When ZnCd2Mg3Te6 in P3m1 is calculated with MACE-MPA-0+D3(BJ) (machine-learned potential), the B0 is 41 GPa.
We ran MACE-MPA-0 (machine-learned potential) on Al2Ni3ZnHf2 in P3m1 and found that its B0 is 146 GPa.
When Zr2GeSb3 in P-4m2 is calculated with PET-MAD-S 1.6 (machine-learned potential), the B0 is 85 GPa.
We ran PET-MAD-S 1.6+D3(BJ) (machine-learned potential) on InKF3 in R3 and found that its B0 is 31 GPa.
When Sn4Ag in Ccce is calculated with r2SCAN, the B0 is 56 GPa.
When Ir3MoTi2Hf2 in I-4m2 is calculated with PET-MAD-S 1.6 (machine-learned potential), the B0 is 191 GPa.
We ran PET-OMat-S (machine-learned potential) on In6ScMg in P4/mmm and found that its B0 is 49 GPa.
When CuIrHf in Cmcm is calculated with PBEsol, the B0 is 201 GPa.
We ran r²SCAN+D3(BJ) on OsO4 in I-42m and found that its B0 is 14 GPa.
We ran MACE-MPA-0 (machine-learned potential) on InLuO3 in R3c and found that its B0 is 161 GPa.
We ran PET-OMat-S (machine-learned potential) on ordered Ge1.5Si1.5N4 in R3 and found that its B0 is 217 GPa.
We ran r2SCAN on NiTiHf in Pnma and found that its B0 is 146 GPa.
We ran SevenNet-l3i5 (machine-learned potential) on L12 Cu3Au and found that its B0 is 147 GPa. Measurements on it find a bulk modulus of 152 GPa.
We ran r2SCAN on InAl5NP3As2 in Pm and found that its B0 is 87 GPa.
When BeGePSb in Cc is calculated with PET-MAD-S 1.6 (machine-learned potential), the B0 is 68 GPa.
When C4Cl4S3 in P-1 is calculated with PET-MAD-S 1.6+D3(BJ) (machine-learned potential), the B0 is 9 GPa.
When PtRhCr2 in Cmmm is calculated with MACE-MPA-0 (machine-learned potential) (remark: not the ground state), the B0 is 174 GPa.
We ran PET-OMat-S (machine-learned potential) on V11Co in Immm and found that its B0 is 180 GPa.
When Al5RhTi2 in C2/m is calculated with HSE06, the B0 is 130 GPa.
We ran GFN1-xTB (tight binding) on AuCu7 in P-6m2 and found that its B0 is 81 GPa.
We ran PBEsol on GaPt6Ta in P4/mmm and found that its B0 is 263 GPa.
When NbRb2Br6 in Fm-3m is calculated with r2SCAN, the B0 is 14 GPa.
We ran HSE06 on Ta4V5 in P-3m1 (remark: doubtful: it relaxed to a cell whose proportions differ from the given one's by over 8%) and found that its B0 is 199 GPa.
We ran PBEsol on MgCu2I4 in I-42m and found that its B0 is 21 GPa.
When ULi2O4 in Cmmm is calculated with MACE-MPA-0 (machine-learned potential) (remark: doubtful: it relaxed to a cell whose proportions differ from the given one's by over 8%), the B0 is 45 GPa.
We ran r2SCAN on SnPt6Nb in P4/mmm and found that its B0 is 234 GPa.
We ran MACE-MPA-0 (machine-learned potential) on La2BaO4 in Fd-3m and found that its B0 is 86 GPa.
When SnZnSeTe in P3m1 is calculated with rVV10, the B0 is 29 GPa.
We ran PET-OMAD-S (machine-learned potential) on ordered Rb0.5NaLi1.5P in R-3m and found that its B0 is 21 GPa.
When BeSnPBi in Cc is calculated with r2SCAN, the B0 is 59 GPa.
We ran LDA on 1T-TaSe2 in P-3m1 and found that its B0 is 59 GPa. Measurements on TaSe2 (phase not stated) find a bulk modulus of 44 GPa.
We ran rVV10 on C18H15ClF3NO in P1 (remark: doubtful: the cell isn't fully relaxed) and found that its B0 is 14 GPa.